compound & space group & system & lab value & method & remark & result \\
\hline
Ga$_5$RuSc & P4/mmm, tetragonal & Hf dopant on a Sc site ($\mathrm{Hf_{Sc}}$), 1 in 4 & - & DFT-HSE06 & - & mean density of states in a window of roughly ±0.4 eV centred on E$_F$ 0.293 states/eV per atom \\
Sc3BiSe4TeS & Cm & - & - & r²SCAN+rVV10 & - & computed band gap E$_g$ 1.4 eV \\
InGaSe2 & C2/m & sheet, 1 layer & - & rev-vdW-DF2 & - & E$_f$ -0.5 eV/atom \\
Fe$_6$GeMn & P$\bar{6}$m2, hexagonal & Al dopant on a Fe site ($\mathrm{Al_{Fe}}$) (site 2 of 2), 1 in 18 & - & PET-OMat-S (machine-learned potential) & - & ΔE$_{sub}$ -0.5 eV \\
Ga$_7$PdY$_2$ & C222, orthorhombic & Hf dopant on an Y site ($\mathrm{Hf_{Y}}$), 1 in 6 & - & r²SCAN+rVV10+SOC & - & mean density of states in a window of roughly ±0.4 eV centred on E$_F$ 0.305 states/eV per atom \\
cesium indium vanadium chloride CsInVCl₆ & P312, #149 & (112̄0) surface, 6.5 Å slab & - & r²SCAN+rVV10 & not the ground state & surface energy γ 0.3 J/m² \\
Cl$_2$Rb & I4/mmm, tetragonal & - & - & DFT (LDA) & doubtful: it includes the strain energy of another functional's geometry & E$_f$ -1.5 eV/atom \\
orthorhombic-I HfO2 & Pbca & - & HfO2 (phase not stated): smallest direct gap = 5.9 eV & N12 & - & computed direct band gap 4.444 eV \\
HfN$_2$Ti$_2$ (100) & Immm, orthorhombic & 6.2 Å film & - & DFT-HSE06 & doubtful: it includes the strain energy of another functional's geometry & surface energy γ 3.0 J/m² \\
B$_2$C$_2$Y (101) & I4/mcm, tetragonal & 6.4 Å film & bulk B2C2Y (P4/mbm): band gap = 0 eV (a metal, no gap) & DFT-r2SCAN & - & computed band gap E$_g$ 0.0 eV \\
BaPt4Si4 & I4/m & (100) surface, 8.4 Å film & - & DFT-HSE06 & doubtful: it includes the strain energy of another functional's geometry & surface energy γ 1.3 J/m² \\
PbCl2-type Cl$_2$Eu (010) & - & 8.8 Å film & - & HSE03 & - & ionization potential 5.3 eV \\
chalcopyrite As$_2$SiZn & - & Co dopant on a Si site ($\mathrm{Co_{Si}}$), 1 in 10 & undoped As2SiZn (chalcopyrite, I-42d): band gap = 1.7 eV (298 K) & B3PW91 & doubtful & computed largest gap near E$_F$ 0.886 eV \\
SnTe$_4$Y$_5$ & I4/m, tetragonal & neutral Te monovacancy ($\mathrm{V_{Te}}$), 30-atom cell & - & DFT (LDA) & - & mean density of states in a window of roughly ±0.4 eV centred on E$_F$ 0.516 states/eV per atom \\
Ge$_3$InMg$_4$Sr$_2$ & P$\bar{4}$m2, tetragonal & neutral Mg-on-Ge antisite ($\mathrm{Mg_{Ge}}$) (4-fold site), 30-atom cell, from the pure elements & - & PET-OMAD-S (machine-learned potential) & - & E$_f$ 0.6 eV \\
L12-ordered Fe$_3$Pt & - & - & ordered moment = 2.7 μB (for Fe) & mBEEF & - & mean density of states in a window of roughly ±0.4 eV centred on E$_F$ 0.871 states/eV per atom; spin polarisation in the vicinity of the Fermi level -70.97 %; maximum site-projected spin moment 2.954 Bohr magnetons \\